{"formula": "Ta2O5", "sg": "C2/m", "case": "+1.6% uniaxial strain along [001]", "measured": "unstrained Ta2O5 (Amm2): band gap 4.0 eV (powder, diffuse reflectance)", "xc": "HSE06", "theoretical smallest direct gap [eV]": 4.909, "hole mass (harmonic mean over directions) [m_e]": 1.259, "energy relative to the unstrained cell [meV/atom]": -0.018, "uniaxial stress, positive in tension [GPa]": 0.172}
{"formula": "AuCl4Li3", "sg": "#160", "xc": "PBEsol", "density [g/cm³]": 3.534, "mean distance to the nearest neighbour [Å]": 2.344, "lattice constant a [Å]": 3.867, "lattice constant c [Å]": 39.14, "mean distance from the Au site to its 4 nearest neighbours [Å]": 2.551}
{"formula": "Fe4MgTi", "sg": "#216", "xc": "PBEsol", "remark": "doubtful", "volume [Å³/atom]": 12.4}
{"formula": "Li2ZnSiS2Te2", "sg": "C2", "xc": "PET-MAD-S 1.6 (machine-learned potential)", "remark": "without LO-TO splitting", "highest zone-center phonon frequency [cm-1]": 496}
{"formula": "In2OSr6", "sg": "#225", "case": "+1% uniaxial deformation along [111]", "xc": "HSE12s", "volume [Å³/atom]": 34.5}
{"formula": "CrRh", "sg": "#51", "xc": "SCAN", "density of states within about 0.2 eV of the Fermi level [states/eV per atom]": 0.982, "mean Fermi velocity [10⁵ m/s]": 3.565}
{"formula": "TaW4Mo5", "sg": "P4/mmm", "xc": "HSE06", "remark": "doubtful: the k-mesh, or the interpolation on it, may be too coarse", "density of states within about 0.2 eV of the Fermi level [states/eV per atom]": 0.432}
{"formula": "AsMn4PSb2", "sg": "#164", "xc": "SevenNet-0 (machine-learned potential)", "volume [Å³/atom]": 16.2}